At the DFT (PBE) level, HfMnCu2S4 (I-42m, tetragonal) (remark: not the ground state; doubtful) shows a m_h* (harmonic average over directions) of 0.807 m_0.

At the DFT (r2SCAN) level, MgCdO2 (P3m1) (on the lattice of MgZnO2) shows a ⟨d_NN⟩ of 1.914 Å and a mean bond length between the Cd site and its 4 nearest neighbours of 2.064 Å.

At the SevenNet-0 (machine-learned potential) level, SnHfS4 (R-3m, rhombohedral) shows an enthalpy of formation of -0.78 eV atom⁻¹.

According to WC, Pb2ZrTiO6 (Fm-3m) (at 2.5 GPa) has a calculated lowest direct bandgap of 2.431 eV.

According to DFT (r2SCAN), Ti2CSi (Pmc2_1, orthorhombic) has an average volume per atom of 11.8 Å3/atom.

At the DFT (PBEsol) level, Al3Ga4ScN8 (Pm, monoclinic) (-3% [100] uniaxial strain) shows a CBM effective mass of 0.25 m_0.

According to DFT (PBEsol), K2CuGaF6 (Fm-3m) (at 3 GPa) has a length of lattice vector a of 8.063 Å, a density of 4.125 g/cm^3 and a mean bond length between the F site and its 2 nearest neighbours of 2.016 Å.

At the DFT (r2SCAN) level, NbReS2Se2 (P3m1) shows a magnetic moment per atom of 0.09 μ_B/atom.

According to DFT (r2SCAN), PbSiO3 (Pm-3m) has an average volume per atom of 10.1 Å3/atom. Experimentally, PbSiO3 (P2/c) has a volume of 14.79 Å³/atom (diffraction).

At the PBE+D3(BJ) level, 1T-platinum(IV) selenide (under biaxial strain of -1.5% in the (0001) plane) shows a density of electronic states g(E) within roughly 0.2 eV on either side of the Fermi level of 0.243 states/eV per atom, a strain energy per atom of 5.437 meV atom⁻¹ and a mean in-plane stress (negative in compression) of -2.939 GPa.

At the DFT (PBE) level, monoclinic cobalt diantimonide (+0.5% [100] uniaxial strain) shows an average volume per atom of 20.5 Å3/atom.

According to DFT (r2SCAN), Ce2S2Te (P-3m1, trigonal) has a max. atomic spin moment m_s of 0.965 Bohr magnetons.

According to DFT (r2SCAN), Sn3Si5 (P-43m, cubic) has a m_h* (harmonic average over directions) of 0.162 m_0.

At the DFT (PBEsol) level, face-centered cubic metallic rhodium shows a density of electronic states g(E) within roughly 0.2 eV on either side of the Fermi level of 1.258 states/eV per atom, an average v_F of 6.243 10⁵ m/s, a modulus of rigidity (Hill average) of 178.2 GPa, a Hill-averaged Young's modulus of 445.5 GPa, an elastic tensor component C11 of 474.8 GPa and an elastic tensor component C12 of 208.7 GPa. Experimentally, it has a shear modulus of 149 GPa, a Young's modulus of 379 GPa (293 K, low reliability), a C11 of 413 GPa (single crystal) and a C12 of 194 GPa (single crystal).

According to DFT (PBEsol), NiPd2CoFe2 (Amm2, orthorhombic) (-1.5% [010] uniaxial strain) has a density of electronic states g(E) within roughly 0.2 eV on either side of the Fermi level of 0.793 states/eV per atom, a spin polarisation near the Fermi level of -63.09 % and a max. atomic spin moment m_s of 2.981 Bohr magnetons.

According to PBEsol+D3(BJ), Ga4Ag4SSe7 (Pm, monoclinic) (in the In4Ga4SSe7 lattice) has a density of electronic states g(E) within roughly 0.4 eV on either side of the Fermi level of 0.287 states/eV per atom.

At the HSE06@PBE level, SnGeSi4 (Imm2, orthorhombic) (under biaxial strain of +1.5% in the (001) plane) shows a calculated band gap E_g of 0.67 eV.

According to hybrid DFT (HSE06), cristobalite-like boron orthophosphate has a calculated band gap E_g of 9.45 eV.

At the DFT (PBE) level, NiPtV (Imm2, orthorhombic) (+1% [100] uniaxial strain) shows an average volume per atom of 13.2 Å3/atom.

According to DFT (PBEsol), silver iron oxide (C2/m, monoclinic) has a density of 7.330 g/cm^3, a ⟨d_NN⟩ of 2.087 Å, a length of lattice vector a of 4.925 Å, a lattice constant b of 2.739 Å, a cell parameter along the c axis of 6.845 Å and a lattice angle β of the conventional cell of 106.2 deg. Measurements on AgFeO2 (delafossite, R-3m) find a density of 6.39 g/cm³ (single crystal, Berman balance in toluene).

At the PET-MAD-S 1.6 (machine-learned potential) level, Mg3SeTe2 (Imm2, orthorhombic) shows an enthalpy of formation of -1.20 eV atom⁻¹.

At the r2SCAN+rVV10 level, tungsten(IV) selenide (P6_3/mmc, hexagonal) (in the WS2 lattice) shows a calculated lowest direct bandgap of 1.709 eV. When unstrained WSe2 (2H, P63/mmc) is measured, the smallest direct gap is 1.73 eV.

At the DFT (PBE) level, Y3FeIr5 (R-3) shows an average volume per atom of 18.3 Å3/atom.

According to HSE06@PBE, NbLi2SbO6 (R3, rhombohedral) has a calculated band gap E_g of 4.69 eV.